Task: estimate the optPBE-vdW result for Cd2GeO4 (Pbam).
Answer: volume per atom 12.1 A^3/atom
As measured, Cd2GeO4 (Pnma) has a volume of 13.54 Å³/atom (diffraction).

Task: estimate the vdW-DF3-opt1 result for YSc2Sb3 (I4/mmm).
Answer: volume per atom 26.1 A^3/atom

Q: What does r2SCAN give for Zr₂NbVO₈F₂ (Cm)?
A: The volume per atom is 14.2 A^3/atom.

Task: estimate the revPBE0 result for SrNbNO₂ (P4mm).
Answer: volume per atom 14.4 A^3/atom

Task: estimate the r2SCAN result for In₃GaBSb₅ (R3m).
Answer: volume per atom 30.5 A^3/atom

Q: What does r2SCAN give for Ag2SiTe3 (Imm2)?
A: The volume per atom is 30.5 A^3/atom.

Task: estimate the PBEsol result for AuIn₂ (Pnma) (biaxially strained by +1% in the (010) plane).
Answer: volume per atom 22.1 A^3/atom
Experiment gives unstrained AuIn2 (Fm-3m) a volume of 22.91 Å³/atom (diffraction).

Task: estimate the LDA result for Mg2ZnO3 (I4/mmm) (+0.5% biaxial strain in the (100) plane).
Answer: volume per atom 9.4 A^3/atom

Q: What does r2SCAN give for AgCdHgBSe₄ (I-4) (uniaxial strain ε = +1% along [100])?
A: The volume per atom is 24.1 A^3/atom.

Task: estimate the LDA result for Pb4SSe2Te (Cccm).
Answer: volume per atom 28.3 A^3/atom

Task: estimate the LDA result for InBr (Cmcm) (biaxially strained by -3% in the (010) plane).
Answer: volume per atom 28.2 A^3/atom
In the lab, unstrained InBr (Cmcm) shows a volume of 32.67 Å³/atom (diffraction).

Q: What does MACE-MPA-0 (machine-learned potential) give for CrMnAs₂ (Pmn2₁) (biaxially strained by +0.5% in the (100) plane)?
A: The volume per atom is 15.2 A^3/atom.

Q: What does rVV10 give for C₂₁H₁₂OTe₂ (P2/c) (remark: doubtful: the cells may differ in a second way, such as a distortion that only some of them made, so their differences needn't come from the stated change)?
A: The volume per atom is 11.3 A^3/atom.

Q: What does r2SCAN give for TiCoNi₂Ge₂ (P4mm)?
A: The volume per atom is 13.3 A^3/atom.

Task: estimate the HSE12s result for V₂Mn₃CoPb₂ (R3m).
Answer: volume per atom 13.6 A^3/atom

Q: What does r2SCAN give for Pt₁₆ZrBi (C2/m)?
A: The volume per atom is 16.0 A^3/atom.

Task: estimate the r2SCAN+D3(BJ) result for W₃Se₄STe (Cm).
Answer: volume per atom 21.0 A^3/atom

Task: estimate the HSE06+D3 result for InSH (Pm).
Answer: volume per atom 22.6 A^3/atom

Task: estimate the MACE-MPA-0 (machine-learned potential) result for Cs₃MoO₃H₃ (R3).
Answer: volume per atom 21.4 A^3/atom

Q: What does LDA give for PbSnS₂ (Amm2)?
A: The volume per atom is 23.4 A^3/atom.

Q: What does PET-MAD-S 1.6 (machine-learned potential) give for Nb₄N₃ (Cmmm)?
A: The volume per atom is 12.0 A^3/atom.

Q: What does PET-OMat-S+D3(BJ) (machine-learned potential) give for C₂₂H₁₂S₄ (P-1)?
A: The volume per atom is 10.8 A^3/atom.
When C22H12S4 (P-1) is measured, the volume is 10.92 Å³/atom (93 K, diffraction).

Task: estimate the rev-vdW-DF2 result for NOClF₄ (I4cm) (under an applied pressure of 0.5 GPa).
Answer: volume per atom 13.8 A^3/atom

Task: estimate the PBEsol result for Cr7Al (I4/mmm).
Answer: volume per atom 11.5 A^3/atom